CdSr4O5 (space group I4/m, no. 87)
functional: a hybrid's calculation of manganese's light (HSE06 ΔSCF on r²SCAN+U's structure, scaled to measurement)
energy of Mn²⁺'s emission: 1.994 eV

CdCsBr3 (space group Pnma, no. 62)
functional: r²SCAN+rVV10
bulk modulus: 20 GPa

Tm4Co2Cd3 (space group P2/m)
functional: DFT-r2SCAN
remark: 4f moments left out; the magnetic order is undecided
net moment: 0.15 μB/atom

CuMg3Ca (131) (space group Cmmm, no. 65)
functional: DFT-r2SCAN
work function: 3.45 eV

ZrCuKS3 (space group Cmcm, no. 63)
functional: DFT-r2SCAN
electronic permittivity by r2SCAN: 7.10

FeCr47C48 (space group P-62m, no. 189)
functional: DFT-r2SCAN
volume: 8.2 Å³/atom

PdLaSr (space group Cmcm, no. 63)
functional: r²SCAN+rVV10
volume: 34.5 Å³/atom

GdICl2 (space group C2/m, no. 12)
functional: r²SCAN+rVV10
largest atomic moment: 6.95 μB
magnetisation: 0.00 T
lead of parallel spins over the best other order: -2 meV per magnetic atom

Sr2Ir3O8 (space group C2/m)
functional: DFT-r2SCAN
bulk modulus: 129 GPa

CrMn2O4 (space group C2/c, no. 15)
functional: DFT-HSE06
largest atomic moment: 4.02 μB
magnetisation: 0.00 T
lead of parallel spins over the best other order: -47 meV per magnetic atom
experiment: CrMn2O4 (spinel): saturation moment per atom = 0.154 μB

Ga2Zr3 (211) (space group P4/mbm, no. 127)
functional: RPBE
adsorption energy of O by RPBE: -3.141 eV

K2N2O5 (space group P-1, no. 2)
functional: DFT-r2SCAN
density: 2.01 g/cm³
energy above competing phases: 21 meV/atom
cohesive energy: 3.82 eV/atom

MgCd2ZnSe4 (space group I-4), Ag on Mg's site
functional: the study of a defect (r²SCAN+rVV10, against HSE06's band edges, with one trapped carrier's self-interaction removed)
defect's formation energy in mid-gap, under the growth that favours it: 0.57 eV
defect's formation energy in mid-gap on its cheapest site, under the growth that favours it: 0.57 eV

Cd2Ge2AsP3 (space group C2, no. 5), Na interstitial defect
functional: a hydrogen-like model (on r²SCAN's band mass)
remark: a hydrogen-like estimate
defect's donor level, below the conduction-band bottom: 0.01 eV
defect's deepest level, from the nearer band edge: 0.01 eV

VSi2 (space group Fddd, no. 70)
functional: DFT-r2SCAN
density: 4.74 g/cm³
energy above competing phases: 26 meV/atom
cohesive energy: 5.09 eV/atom
states at Fermi level: 0.42 per eV per atom
experiment: VSi2 (P6222): density = 4.6 g/cm³ (300 K)

AlPd2La2 (110) (space group C2/c, no. 15)
functional: DFT-r2SCAN
work function: 2.33 eV

cristobalite-like GeSe2 (space group I-42d, no. 122)
functional: DD-r²SCANH with spin-orbit coupling
calculated band gap: 2.55 eV
experiment: GeSe2 (amorphous): optical gap = 2.2 eV (optical absorption)

Cu2HgSnS4 (space group I-4)
functional: r²SCAN+rVV10
mean surface energy of the equilibrium shape: 0.59 J/m²
share of the equilibrium shape on its main form of face: 34 %
flatness of the equilibrium shape: 1
elongation of the equilibrium shape: 1.07
sphericity of the equilibrium shape: 0.96
formation energy of a 5 nm particle: -0.287 eV per atom

MoLiRb2Cl6 (space group Fm-3m, no. 225)
functional: r²SCAN+U+rVV10
largest atomic moment: 2.14 μB
magnetisation: 0.00 T
lead of parallel spins over the best other order: -4 meV per magnetic atom

PbSb2O6-type SrSb2O6 (0001) (space group P-31m, no. 162)
functional: DFT-r2SCAN
surface energy: 0.92 J/m2

ZnTi4N3 (space group P63/mmc), anion: N
functional: DFT-r2SCAN
energy of hydrolysis to NH3: -1.64 eV per H₂O

InRbTe (space group P63mc, no. 186)
functional: r²SCAN+rVV10
net moment: 0.00 μB/atom

NbHfO4 (space group I41md, no. 109)
functional: DFT-r2SCAN
volume: 12.3 Å³/atom

GaVO4 (space group Cmcm)
functional: r²SCAN+U
shear modulus: 63 GPa
Young's modulus: 160 GPa